D022 TaNi3 [#139], biaxially strained by +2.4% in the (100) plane / r2SCAN+SOC / electronic DOS in a window of about ±0.2 eV centered on the Fermi energy 0.382 states/eV per atom / average Fermi velocity 4.326 10⁵ m/s / strain energy per atom 11.25 meV per atom / mean in-plane stress σ_∥ (positive = tensile) 6.032 GPa
Mg2CdPt3Zn2 intermetallic [#71] / DFT (r2SCAN) / electronic DOS in a window of about ±0.2 eV centered on the Fermi energy 0.253 states/eV per atom
La2Pt4ZnAg3 intermetallic [#21], biaxially strained by -1% in the (100) plane / DFT (r2SCAN) / electronic DOS in a window of about ±0.2 eV centered on the Fermi energy 0.342 states/eV per atom / strain energy per atom 2.229 meV per atom / mean in-plane stress σ_∥ (positive = tensile) -1.730 GPa
In2B2AsP3 [#156] / DFT-PBEsol / electronic DOS in a window of about ±0.2 eV centered on the Fermi energy 0.358 states/eV per atom
Cu3SbS4 [#215] / DFT-PBEsol / electronic DOS in a window of about ±0.2 eV centered on the Fermi energy 0.283 states/eV per atom / shear modulus (VRH average) 24.77 GPa / modulus of elasticity (Hill average) 67.50 GPa / elastic constant C11 103.9 GPa / elastic constant C12 71.06 GPa / elastic constant C44 32.65 GPa
IrRhAl4 intermetallic [#12] / DFT (LDA) / electronic DOS in a window of about ±0.2 eV centered on the Fermi energy 0.226 states/eV per atom
MoZn2 intermetallic [#166] / DFT-PBEsol / electronic DOS in a window of about ±0.2 eV centered on the Fermi energy 0.529 states/eV per atom / average Fermi velocity 5.228 10⁵ m/s / free-carrier plasma energy averaged over all directions 5.439 eV / Drude ħω_p (ab-plane component) 5.889 eV / c-axis unscreened plasma energy 4.402 eV / directionally averaged resistivity–mean free path product 9.638 10⁻¹⁶ Ω m²
ZnSc2Hf intermetallic [#123] / r2SCAN+SOC / electronic DOS in a window of about ±0.2 eV centered on the Fermi energy 0.890 states/eV per atom / average Fermi velocity 2.486 10⁵ m/s
Ag5In intermetallic [#189] / SG4 / electronic DOS in a window of about ±0.2 eV centered on the Fermi energy 0.280 states/eV per atom
NbO (niobium oxide) [#221], -1% strain applied along the [111] axis / OFR2 / electronic DOS in a window of about ±0.2 eV centered on the Fermi energy 0.360 states/eV per atom / strain energy per atom 1.197 meV per atom / uniaxial stress σ (positive in tension) -3.048 GPa
Sr3Fe2O5 [Immm], at 2 GPa / DFT-PBEsol / electronic DOS in a window of about ±0.2 eV centered on the Fermi energy 0.476 states/eV per atom / spin polarization near the Fermi level -69.26 % / maximum site-projected spin moment 2.162 Bohr magnetons [measured: Sr3Fe2O5 (Immm) at ambient pressure: ordered moment 2.76 μB (for Fe, 1.4 K, neutron powder diffraction)]
ZrTi3N2S2 [#156] / hybrid DFT (HSE06) / electronic DOS in a window of about ±0.2 eV centered on the Fermi energy 0.340 states/eV per atom
AlB2-type ZrB2 [#191], -1.6% strain applied along the [1-100] axis / hybrid DFT (HSE06) / electronic DOS in a window of about ±0.2 eV centered on the Fermi energy 0.080 states/eV per atom / strain energy per atom 4.961 meV per atom / uniaxial stress σ (positive in tension) -9.809 GPa
Ba2SrRuSe6 [R-3] / AM05 / electronic DOS in a window of about ±0.2 eV centered on the Fermi energy 0.874 states/eV per atom / spin polarization near the Fermi level 13.80 % / maximum site-projected spin moment 1.083 Bohr magnetons
W2Ag2CuAl3 intermetallic [#99] / LAK / electronic DOS in a window of about ±0.2 eV centered on the Fermi energy 0.532 states/eV per atom
PbGe2Si5 [#160] / DFT (LDA) / electronic DOS in a window of about ±0.2 eV centered on the Fermi energy 0.110 states/eV per atom
TaW3Mo2 intermetallic [#35] / DFT (LDA) / electronic DOS in a window of about ±0.2 eV centered on the Fermi energy 0.453 states/eV per atom
YAg2Zn2 intermetallic [#139] / r2SCAN-L / electronic DOS in a window of about ±0.2 eV centered on the Fermi energy 0.530 states/eV per atom
ZrZnBi intermetallic [#139] / HISS+SOC / electronic DOS in a window of about ±0.2 eV centered on the Fermi energy 0.402 states/eV per atom
HfZr3Au2 [P4mm] / DFT (r2SCAN) / electronic DOS in a window of about ±0.2 eV centered on the Fermi energy 0.403 states/eV per atom
MoW [Amm2] / LAK (remark: doubtful) / electronic DOS in a window of about ±0.2 eV centered on the Fermi energy 0.413 states/eV per atom
Hf2Mn3Ga intermetallic [#166], biaxially strained by -0.5% in the (0001) plane / DFT-PBEsol / electronic DOS in a window of about ±0.2 eV centered on the Fermi energy 0.940 states/eV per atom / strain energy per atom 0.797 meV per atom / mean in-plane stress σ_∥ (positive = tensile) -1.939 GPa
GaSnSe3 (gallium tin selenide) [#162] / LDA (VWN) / electronic DOS in a window of about ±0.2 eV centered on the Fermi energy 0.093 states/eV per atom
BaInZn2Ge (barium indium zinc germanide) [#44] / r2SCAN+D3(BJ) / electronic DOS in a window of about ±0.2 eV centered on the Fermi energy 0.244 states/eV per atom
NbTiGe (niobium titanium germanide) [#139] / r2SCAN+rVV10 / electronic DOS in a window of about ±0.2 eV centered on the Fermi energy 0.578 states/eV per atom
RhCu2Al intermetallic [#216] / hybrid DFT (HSE06) / electronic DOS in a window of about ±0.2 eV centered on the Fermi energy 0.301 states/eV per atom / average Fermi velocity 9.354 10⁵ m/s
Ir2In2B [Immm], at 4.5 GPa / hybrid DFT (HSE06) / electronic DOS in a window of about ±0.2 eV centered on the Fermi energy 0.266 states/eV per atom
CaAuAs (calcium gold arsenide) [#187], +4.5% [1-100] uniaxial strain, lateral dimensions fixed / MN12-SX / electronic DOS in a window of about ±0.2 eV centered on the Fermi energy 0.133 states/eV per atom
Hf2V3Co intermetallic [#166], -1% strain applied along the [11-20] axis / HSEsol / electronic DOS in a window of about ±0.2 eV centered on the Fermi energy 0.303 states/eV per atom / strain energy per atom 0.835 meV per atom / uniaxial stress σ (positive in tension) -1.623 GPa
Zr2CO [#160], in the Ti2CO lattice / OFR2 / electronic DOS in a window of about ±0.2 eV centered on the Fermi energy 0.149 states/eV per atom
HgSbP [Cm], -0.8% uniaxial strain along [010] / rVV10 / electronic DOS in a window of about ±0.2 eV centered on the Fermi energy 0.122 states/eV per atom / strain energy per atom 0.189 meV per atom / uniaxial stress σ (positive in tension) -0.348 GPa
LaSc2AlN4 (lanthanum scandium aluminum nitride) [#160], in the YSc2AlN4 lattice / DFT (r2SCAN) / electronic DOS in a window of about ±0.2 eV centered on the Fermi energy 0.022 states/eV per atom